Q: What does r²SCAN+rVV10 give for Ac2SrTe3 in No. 71?
A: The atomic volume is 36.9 Å³/atom.

Q: What does DFT-r2SCAN give for F6InLu in No. 225?
A: The high-frequency dielectric constant is 1.97, the min. optical phonon freq. (Γ point) is -23 1/cm and the highest Γ-point phonon frequency including LO–TO splitting is 629 1/cm.

Q: What does r²SCAN+rVV10 give for Ba(BF4)2 in C2/m?
A: The min. optical phonon freq. (Γ point) is 63 1/cm and the highest Γ-point phonon frequency including LO–TO splitting is 1223 1/cm.

Task: estimate the DFT-PBEsol result for Cl2SSc2 in No. 164.
Answer: formation energy per atom -2.08 eV atom⁻¹

Q: What does DFT-HSE06 give for Li2O6TeZr in No. 146 (remark: without LO-TO splitting)?
A: The highest-frequency Γ mode without LO–TO splitting is 833 1/cm.

Task: estimate the r²SCAN+rVV10 result for AgO3Sr2 in No. 71.
Answer: mass density 5.94 g cm⁻³, energy relative to competing phases -10 meV/atom, cohesion energy 4.77 eV atom⁻¹ and electronic density of states at the Fermi level N(EF) 0.10 per eV per atom

Q: What does r²SCAN+rVV10 give for Ba3BiBr3 in Pm-3m?
A: The formation energy per atom is -2.01 eV atom⁻¹.

Task: estimate the linear response in PBEsol result for ThAu2Al2 in P4/nmm.
Answer: electron-phonon coupling constant λ 0.33

Task: estimate the DFT-r2SCAN result for CuGa2Ge2P5 in No. 5.
Answer: smallest principal value of the conduction-band effective mass tensor 0.28 mₑ, largest principal value of the conduction-band effective mass tensor 0.40 mₑ, electron density-of-states effective mass 1.13 mₑ, vertical energy gap from the conduction band edge to the next band up 0.33 eV, minimum interband spacing to the next-higher band over near-edge electron states 0.14 eV and energy separation between the CBM and the opposite-spin conduction band edge 0.00 eV

Q: What does r²SCAN+rVV10 give for hydrogen chloride phase III?
A: The atomic volume is 18.0 Å³/atom.
In the lab, it shows a volume of 19.77 Å³/atom (diffraction).

Q: What does an optimally tuned hybrid (PBE-based) give for Ba2Br2O2Zn in No. 12?
A: The tuned short-range Fock exchange fraction α is 25.4 % and the ⟨r²⟩ − ⟨r⟩² of the Wannier function used for tuning is 1.65 Å².

Task: estimate the DFT-r2SCAN result for H4Li3Pt in No. 164.
Answer: formation energy per atom -0.43 eV atom⁻¹